crystal, space group, case, method, remark, result, experiment
CuIn2Se3Cl, Cm, -, r2SCAN, -, mean electron mass 0.16 electron masses, -
stannite HgCu2GeS4, I-42m, "Ge-site Bi, on 1 of 4 sublattice sites", r2SCAN+rVV10, -, theoretical widest gap near the Fermi level 0.397 eV; theoretical gap between filled and empty levels 0.000 eV, "undoped HgCu2GeS4 (high-temperature orthorhombic, Pmn21): band gap = 1.6 eV"
monoclinic MoReB4, Cm, -, r2SCAN, -, lattice constant a 5.206 Å; lattice constant b 3.004 Å; lattice constant c 7.131 Å; density 9.992 g/cm³; mean distance to the nearest neighbour 1.930 Å; mean distance from Re to its 10 nearest neighbours 2.329 Å, -
tetragonal titanium trialuminide, I4/mmm, "Al-site Pt (site 4 of 5), 4.17% Pt substitution", optB86b-vdW, -, density of states within about 0.4 eV of the Fermi level 0.473 states/eV per atom, -
monoclinic AlGaSc2N4, C2/m, "neutral Ga vacancy defect, 32 atoms per supercell, pure elements as reference", HSE06, doubtful: it includes the strain energy of another functional's geometry, defect formation energy 7.56 eV, -
MoMnF5, C2/c, -, PBEsol, -, lattice constant a 8.763 Å; lattice constant b 6.555 Å; lattice constant c 7.615 Å, -
monoclinic FeCrSb4, P2/m, -, r2SCAN, -, shortest distance between two atoms 2.567 Å, -
IrCo2Pt, P4/nmm, "(100) surface, 5.6 Å film", PBEsol+DMFT, -, largest lasting moment of a d shell in the paramagnet 1.360 μB; largest instantaneous moment of a d shell 1.817 μB; mass enhancement of the quasiparticles 2.328, -
orthorhombic AlInSc4N6, Pmm2, "neutral antisite Sc on the Al sublattice, 48 atoms per supercell, pure elements as reference", PBEsol, -, defect formation energy -1.93 eV, -
tetragonal Au2BrI, P4_2cm, "nanosheet, layer number N = 1", optB88-vdW, doubtful, electron affinity 3.35 eV, -
monoclinic gallium(III) sulfide(010) surface, Cm, film 5.5 angstroms in thickness, HSE06, -, electron affinity 3.97 eV, -
monoclinic Sr2SbSnP(010) surface, P2_1/m, film 4.4 angstroms in thickness, r2SCAN+SOC, -, theoretical band gap 0.75 eV, -
CaNi4Sb2, I4/mcm, "(100) surface, 7.6 Å film", r2SCAN, -, work function 4.41 eV, -
monoclinic hafnium disilicide, C2/c, "Hf-site In, on 1 of 10 sublattice sites", HSEsol, -, density of states within about 0.4 eV of the Fermi level 0.234 states/eV per atom, -
AlB2-type tungsten diboride, -, -, LDA, -, volume 8.6 Å³ per atom, volume = 8.03 Å³/atom (diffraction)
monoclinic PdTi8Si2Sb4, C2, "neutral Ar interstitial, 30-atom host supercell", PBEsol, doubtful: it relaxed to a cell whose proportions differ from the given one's by over 8%, density of states within about 0.4 eV of the Fermi level 0.818 states/eV per atom, -